We ran DFT-r2SCAN on Fe13Ge3 (Pm-3m) and found that its maximum local moment m_max is 2.89 μB, its magnetisation μ0M is 2.02 T, its abs(P(EF)) is 48 % and its ferromagnetic stabilization energy relative to the lowest competing magnetic order is 101 meV per magnetic atom.
We ran DFT-PBE on MnFe3 (P63/mmc) (no spin) and found that its G is 182 GPa and its Young's modulus E is 452 GPa.
We ran r2SCAN+rVV10 on cesium chloride (P-6m2) and found that its volume is 41.4 Å3/atom. As measured, CsCl (Pm-3m) has a volume of 35.04 Å³/atom (diffraction).
We ran DFT-r2SCAN on FLiBe (P63) and found that its heat of formation is -3.26 eV/atom. In experiments on Li2BeF4 (R-3), the formation enthalpy is -2273 kJ/mol (298 K, Kubaschewski's thermochemical tables).
We ran DFT-r2SCAN on gallium oxyhydroxide (R3m) and found that its heat of formation is -1.70 eV/atom. In the lab, GaO(OH) (Pnma) shows a formation enthalpy of -705.1 kJ/mol, or -1.827 eV/atom (powder, from solubility measurements and heat-capacity entropy).
When InSc2KTe4 (C2/m) is calculated with an optimally tuned hybrid (PBE-based), the tuned percentage of short-range HF exchange is 28.5 % and the WF spread Ω for the orbital used to tune the hybrid is 6.20 Å².
When Be2Co3Si (P-3m1) is calculated with DFT-r2SCAN, the ρ_calc is 6.80 g/cc, the signed distance to the hull of all other phases (positive above) is -17 meV atom⁻¹, the E_coh per atom is 4.84 eV/atom and the density of states at the Fermi energy is 0.24 per eV per atom.
We ran DFT-r2SCAN on RuEu2H6 (Fm-3m) and found that its maximum local moment m_max is 6.76 μB, its magnetisation μ0M is 1.57 T and its ferromagnetic stabilization energy relative to the lowest competing magnetic order is 13 meV per magnetic atom.
We ran r2SCAN+rVV10 on Cs2Ag2CrSe4 (Ibam) and found that its ρ_calc is 5.49 g/cc, its signed distance to the hull of all other phases (positive above) is 40 meV atom⁻¹ and its E_coh per atom is 3.29 eV/atom.
When CrLiTe2 (Fd-3m) is calculated with DFT-r2SCAN, the E_AFM − EFM at the same geometry is 20.8 meV per magnetic atom, the change in the magnetic energy difference (antiparallel minus parallel) per 1% volume increase is 0.70 meV per magnetic atom, the volume expansion with ferromagnetically aligned spins relative to antiferromagnetically aligned spins is 0.28 % and the ratio of local moment magnitudes in the ferromagnetic state to those in the antiferromagnetic state is 1.01.
When HgSrCsSb (F-43m) is calculated with DFT-HSE06, the calculated minimum direct band gap is 1.59 eV.
We ran DD-r2SCANH with spin-orbit coupling on SZO (Pnma) and found that its calculated electronic band gap is 6.33 eV.